[HSE12+SOC] Sr₂Hg₂PAs [P6̄m2]: computed band gap = 0.0 eV
[OFR2] BaCdLa₂O₅ [Immm], on the lattice of BaMgLa2O5: computed band gap = 1.3 eV
[M06] GeBi₄Te₇ [P3̄m1], -2% biaxial strain in the (0001) plane: computed band gap = 1.8 eV; vs observed: unstrained GeBi4Te7 (P-3m1): band gap 0.21 eV (powder, temperature dependence of resistivity in the intrinsic region)
[r2SCAN+D4] Ga₄P₂AsSb [P4̄m2]: computed band gap = 0.9 eV
[r2SCAN+rVV10] TaWMo₂S₈ [P3m1], on the lattice of TaWV2S8: computed band gap = 0.0 eV
[AM05] Cr2InB2 [Cmmm]: computed band gap = 0.0 eV
[PBEsol] rubidium tellurite [P321]: computed band gap = 3.5 eV
[HSE06] La2Au3Cu [Pmm2]: computed band gap = 0.0 eV
[HSE06] NiAs-type magnesium selenide, +0.75% biaxial strain in the (0001) plane: computed band gap = 3.4 eV; vs observed: unstrained MgSe (zinc blende, F-43m): band gap 4.05 eV (300 K)
[LDA] AlGaN₂ [R3m], +1.6% biaxial strain in the (0001) plane: computed band gap = 2.6 eV
[SCAN+rVV10] Sn3GeSe4 [Pm], -2.25% uniaxial strain along [010], other dimensions held: computed band gap = 0.5 eV
[N12-SX] Na₄RaP₂ [R3̄m], -1% uniaxial strain along [1-100]: computed band gap = 1.4 eV
[HSE06] Cs₂HfCl₄Br₂ [C2/m], +2% biaxial strain in the (100) plane: computed band gap = 5.0 eV
[TM] TeSe₃ [R3̄c]: computed band gap = 0.0 eV
[HSE12] Zr₃ON [R32]: computed band gap = 0.0 eV
[RS-DDH] In₃AlN₄ [Pm]: computed band gap = 1.4 eV
[HSE06] FeAl [Imma], +3% biaxial strain in the (001) plane, other dimensions held (remark: doubtful: it relaxed to a cell whose proportions differ from the given one's by over 8%): computed band gap = 0.0 eV; vs observed: unstrained FeAl (Pm-3m): band gap 0 eV (metallic, no gap)
[LDA] NaRbTe [P6̄2m]: computed band gap = 0.8 eV
[BEEF-vdW] CaAuP [Cmcm]: computed band gap = 0.0 eV
[r²SCAN] La₂CF₂ [P3̄m1]: computed band gap = 1.0 eV
[vdW-DF2] Mg₂Sc₂MoWO₈ [C2/m], -1.5% uniaxial strain along [010] (remark: not the ground state; doubtful: the run may have ended in a false, metastable or unconverged electronic or spin state): computed band gap = 0.0 eV
[PBEsol] MgZn₂Ge₃As₆ [C2], on the lattice of Zn2CdGe3As6: computed band gap = 0.0 eV
[rVV10] bismuth(III) telluride [Pnma]: computed band gap = 0.4 eV; vs observed: Bi2Te3 (phase not stated): band gap 0.15 eV (approximate value)
[HSE06] Al₃P₂As [C222], at 4.5 GPa: computed band gap = 1.9 eV
[PBEsol+DMFT] TiTa₄ [R3̄m], -2.4% biaxial strain in the (0001) plane: computed band gap = 0.0 eV
[WC] RbK₂LaBr₆ [R3], -0.5% biaxial strain in the (0001) plane: computed band gap = 4.2 eV
[DSH] PbBrI [P2₁/m], +2% biaxial strain in the (100) plane: computed band gap = 3.8 eV
[vdW-DF2] La4NiIn3 [Pmm2]: computed band gap = 0.0 eV
[HSE06] Hf₃ZrSe₈ [P3̄m1]: computed band gap = 1.1 eV
[LDA] InAl2As3 [Imm2], -2.4% biaxial strain in the (001) plane: computed band gap = 0.9 eV
[PBEsol+DMFT] L12 MnPt₃, +1.6% biaxial strain in the (110) plane: computed band gap = 0.0 eV
[HSE06] SrPbO₂ [Pmmn]: computed band gap = 2.1 eV